Calculated properties

The (1 0 0) surface of AuClFrI2 (I4/mmm) (8.1 Å thick layer) was studied in HISS, where its ionization energy equals 6.8 eV.
Within r²SCAN+D4, the (100) surface of Li2ZnSiS4 (I-4) (5.5 Å film) is found to have an ionization energy of 6.0 eV.
Within PBEsol, the (11-20) surface of BaNbO6Rh (P312) (7.9 Å thick layer) is found to have an ionization energy of 5.7 eV.
The (0 0 1) surface of NbO4V (C2/m) (6.2 Å thick layer) was studied in HISS (remark: doubtful: this k-mesh is coarse for a metal), where its ionization energy equals 6.5 eV.
Within HSEsol, the (010) surface of MgCdHgTe3 (Cm) (9.2 Å film) is found to have an ionization energy of 5.9 eV.
The (1 1 0) surface of BrF2HgRb (P2_1/m) (7.8 Å thick layer) was studied in LDA, where its ionization energy equals 6.6 eV.
The (0 0 1) surface of CuKS (Pnma) (15.5 Å thick layer) was studied in r²SCAN, where its ionization energy equals 3.7 eV.
Within PBEsol, the (1 0 0) surface of AlBa2LiS4 (P2_1/m) (13.7 Å thick layer) is found to have an ionization energy of 5.3 eV.
Within PBEsol, the (0 1 0) surface of AlAs2Ga3N2 (Cm) (8.9 Å thick layer) is found to have an ionization energy of 4.7 eV.
The (010) surface of In2Ga3P4As (Cm) (6.0 Å film) was studied in HISS+SOC, where its ionization energy equals 5.9 eV.
The (10-11) surface of O6Os2Sr (P-31m) (3.4 Å thick layer) was studied in vdW-DF3-opt2, where its ionization energy equals 4.6 eV.
In the lab, CdS (P63mc) shows an ionisation energy of 7.26 eV (photoemission). Within r²SCAN+D3(BJ)-ATM, the (11-20) surface of cadmium sulfide (R3m) (8.2 Å thick layer) is found to have an ionization energy of 6.3 eV.
Within PBEsol+D3, neutral Va_{Ga} (site 5 of 8) in a sheet of Ga4SSeTe2 (32-atom supercell) (remark: doubtful) is found to have an ionization energy of 5.3 eV.
Neutral Va_{S} (site 4 of 4) in a sheet of scandium thiophosphate (36-atom supercell) was studied in r²SCAN (remark: doubtful), where its ionization energy equals 6.4 eV.
Within r²SCAN, the (1 0 0) surface of CrCuO3SSr2 (P4/nmm) (9.7 Å thick layer) is found to have an ionization energy of 3.2 eV.
A two-dimensional crystal of InSbSe3 was studied in HSE06 (remark: doubtful), where its ionization energy equals 5.7 eV.
Within PBEsol, the (010) surface of Y3Sc2InN6 (Cmmm) (21.3 Å film) is found to have an ionization energy of 3.5 eV.
The (11-20) surface of Ga3AlN4 (R3m) (7.9 Å film) was studied in HSEsol+SOC, where its ionization energy equals 6.4 eV.
Within SOGGA, the (0 1 0) surface of Br5Cs2Li3 (C2/m) (8.7 Å thick layer) is found to have an ionization energy of 6.0 eV.
The (0 1 0) surface of perovskite bismuth indate (Pna2_1) (5.6 Å thick layer) was studied in r²SCAN+D3(BJ), where its ionization energy equals 5.4 eV.
Within LDA, the (11-20) surface of SSn5Te4 (R-3m) (4.4 Å thick layer) is found to have an ionization energy of 4.9 eV.
Within r²SCAN+rVV10, the (1 0 1) surface of YTOS (I4/mmm) (7.4 Å thick layer) is found to have an ionization energy of 5.1 eV.
A (100) film of AgBS2 (about 13 Å thick (on the ordered crystal's own axes), with Te for the outermost S) was studied in PBEsol+D3(BJ), where its ionization energy equals 5.1 eV.
Within r²SCAN+SOC, the (11-20) surface of LaPPd (P6_3/mmc) (4.2 Å thick layer) is found to have an ionization energy of 3.7 eV.